Benchmark for C9H14Cl6N2O4 (P21)

### Volume
| source | value | notes |
|---|---|---|
| r²SCAN+rVV10 | 11.46 Å³/atom | calculated |
| rVV10 | 11.55 Å³/atom | calculated |
| SevenNet-0+D3(BJ) (machine-learned potential) | 11.77 Å³/atom | calculated |
| measured | 12.39 Å³/atom | 293 K, diffraction |